Simulation summary

[PBE] Cr3BSb in Cmcm, orthorhombic: atomic volume = 13 A^3/atom
[PBE+D3(BJ)] Sb2Sr2CaFe2O8 in I4/mmm, tetragonal: ΔE_f = -1.9 eV atom⁻¹
[PET-OMat-S (machine-learned potential)] Ta2Nb in P-3m1, trigonal: atomic volume = 18 A^3/atom
[HSE06@PBE] Al6AsP2Sb3 in Cm, monoclinic: calculated direct gap E_g,dir = 0.976 eV
[optB88-vdW] MoN in F-43m: atomic volume = 13 A^3/atom; vs experiment: MoN (P63mc): volume = 10.01 Å³/atom (diffraction)
[PBEsol] B20 NiSi in P213, +2.4% uniaxial strain along [111]: DOS near E_F (about ±0.2 eV) = 0.344 states/eV per atom, strain energy E_s = 3.796 meV atom⁻¹, uniaxial stress σ (positive in tension) = 4.528 GPa
[optB88-vdW] trigonal Te in P3121, +3% shear strain between [1-100] and [0001] (remark: without LO-TO splitting): ω_max(Γ) = 126 cm⁻¹; vs experiment: unstrained Te (crystalline tellurium, P3121): highest zone-centre phonon = 142 cm⁻¹ (Raman scattering)
[CHGNet 0.3.0 (machine-learned potential)] ordered Ta0.25Nb0.75C in P-6m2, hexagonal, ε_biax = +0.8% in the (0001) plane: atomic volume = 14 A^3/atom